HSE predicts that aluminum phosphate (AlPO4) (space group P2_1) ((001) biaxial strain, ε = +1.2%) has a computed bandgap of 7.3 eV. Experiment gives unstrained AlPO4 (phase not stated) an optical gap of 8.1 eV.

r²SCAN predicts that KCuSe (space group Cmcm) has an E_f of -0.8 eV per atom.

r²SCAN predicts that AlPbO3 (aluminum lead oxide) (space group P-31m) has a computed bandgap of 0.5 eV.

MACE-MPA-0 (machine-learned potential) gives Ti3InO (titanium indium oxide) (space group Cmmm) an arithmetic mean of the Voigt and Reuss shear moduli of 46.66 GPa, a modulus of elasticity (Hill average) of 123.1 GPa, a Hill-averaged Poisson ratio of 0.319, a vL (polycrystal) of 5.426 km s⁻¹, an isotropic aggregate VS of 2.796 km s⁻¹ and a θD from elastic constants of 375.7 K.

evGW@r2SCAN predicts that K3InBr4 (space group I4/mmm) has a computed bandgap of 4.7 eV.

r²SCAN gives SnZn4Se5 (tin zinc selenide) (space group Imm2) a lattice parameter a of 4.033 Å, a cell parameter along the b axis of 21.72 Å, a unit-cell parameter c of 5.736 Å, a ρ of 5.124 g/cm3, an average nearest-neighbour interatomic distance of 2.492 Å and a distance from zinc to the closest atom in its first coordination shell of 2.432 Å.

HSE06+D3(BJ) gives HfSe3 (space group P21/m) (-0.75% uniaxial strain along [010]) a computed bandgap of 0.5 eV. In experiments on unstrained HfSe3 (ZrSe3 type, P21/m), the optical gap is 1.02 eV (diffuse reflectance spectroscopy).

r²SCAN gives FrAgF5 (francium silver fluoride) (space group C2/m) an E_f of -1.7 eV per atom.

optPBE-vdW predicts that LaScCu2O2Te2 (space group P4mm) (remark: doubtful: the cell is unstable against strain in DFT) has an elastic stiffness constant C11 of 139.9 GPa, an elastic stiffness constant C12 of 41.47 GPa, an elastic stiffness constant C13 of 47.56 GPa, an elastic stiffness constant C33 of 94.49 GPa and an elastic stiffness constant C44 of -18.99 GPa.

r²SCAN predicts that intermetallic LaCu2Ga2 (space group I4/mmm) (remark: without LO-TO splitting) has a highest Γ-point phonon frequency of 204 cm^-1.

HSE gives BaSrPdZn (space group R3m) an electronic DOS in a window of about ±0.2 eV centered on the Fermi energy of 0.550 states/eV per atom.

OFR2 predicts that intermetallic Nb2Mn (space group I4/mcm) has a magnetization M of 0.3 μ_B/atom.

vdW-DF2 gives Al2NP (space group R3m) (remark: without LO-TO splitting) a highest Γ-point phonon frequency of 612 cm^-1.

optPBE-vdW predicts that AuLaO2 (gold lanthanum oxide) (space group R-3m) (remark: without LO-TO splitting) has a highest Γ-point phonon frequency of 604 cm^-1.

r²SCAN gives intermetallic Nb5Pt (space group C2/m) an average first-shell bond length around the Nb site of 2.998 Å.

GGA-PBEsol gives chalcopyrite copper gallium diselenide (+0.8% strain applied along the [100] axis) a volume of 22 Å^3/atom. As measured, unstrained CuGaSe2 (I-42d) has a volume of 21.76 Å³/atom (293 K, diffraction).